DD-RSH-CAM with spin-orbit coupling predicts that As2Se2S (Cmc21) has a calculated VBM–CBM gap of 1.93 eV. Experiment gives As2Se2S (amorphous) an optical gap of 1.62 eV (298 K, glass; edge at 15% transmission, 0.178 cm thick (absorption about 8 cm-1), optical transmission).
r²SCAN+rVV10 predicts that Hf3TeSe6 (P21/m) has a formation energy of -1.34 eV per atom.
DFT-PBE gives sodium superoxide (Pnnm) a volumetric mass density of 2.18 g cm⁻³, a ΔE vs. competing phases of -38 meV per atom, a cohesive energy of the solid of 3.23 eV per atom and a DOS at the Fermi level of 0.87 per eV per atom. Experimentally, NaO2 (Pnnm) has a density of 2.25 g/cm³ (marcasite type (III), below -77 C).
r²SCAN+rVV10 gives BeNbF6 (C2/m) a volume per atom of 12.9 Å³/atom.
r²SCAN+rVV10 gives Cs2Hg3I8·H2O (Cm) a volume per atom of 36.5 Å³/atom. When it is measured, the volume is 36.67 Å³/atom (296 K, diffraction).
DFT-PBE gives EuPtSi3 (I4mm) a volume per atom of 18.1 Å³/atom.
DFT-HSE06 gives SrHf(BO3)2 (P21/m) a calculated VBM–CBM gap of 5.84 eV.
DFT-r2SCAN predicts that Hf2Au2Sn (P42/mnm) has a maximum local magnetic moment of 0.19 μB, a saturation magnetisation μ_0M_s of 0.06 T, an abs(P(EF)) of 10 % and a ferromagnetic stabilization energy relative to the lowest competing magnetic order of 8 meV per magnetic atom.
r²SCAN+rVV10 gives Ba2Cd3Bi4 (Cmce) a volumetric mass density of 8.49 g cm⁻³, a ΔE vs. competing phases of -2 meV per atom, a cohesive energy of the solid of 2.67 eV per atom and a DOS at the Fermi level of 0.32 per eV per atom.
DFT-r2SCAN predicts that Bi2MgHfO6 (R3) has a magnetic moment per atom of 0.00 μB per atom.
DFT-r2SCAN predicts that BaLa2O4 (Cmcm) has a modulus of rigidity (G) of 35 GPa and an E-modulus of 95 GPa.
r²SCAN+U predicts that Sr2CrSbO6 (C2/m) has a formation energy of -2.62 eV per atom.